{"formula": "BaVSe3", "sg": "Cmc21", "xc": "r2SCAN+rVV10", "Ba 5d projected DOS at the Fermi level (states/eV per Ba atom)": 0.009, "V 3d projected DOS at the Fermi level (states/eV per V atom)": 0.11, "Se 4p projected DOS at the Fermi level (states/eV per Se atom)": 0.029}
{"formula": "calcium iron molybdenum oxide (Ca2FeMoO6)", "sg": "C2/m", "xc": "r2SCAN+U", "maximum spin moment within an atomic sphere [μ_B]": 3.49, "experiment": "Ca2FeMoO6 (P21/c): ordered moment = 4 μB (for Fe, neutron diffraction)"}
{"formula": "MgGa5Al", "sg": "P4/mmm", "xc": "r²SCAN", "enthalpy of formation [eV atom⁻¹]": 0.03}
{"formula": "scandium hafnium arsenide (Sc2HfAs3)", "sg": "I4/mmm", "xc": "r²SCAN", "small-sphere absorption in water over the 400–700 nm range [μm²/μm³]": 12, "small-sphere absorption in water over the 700–1350 nm range [μm²/μm³]": 10}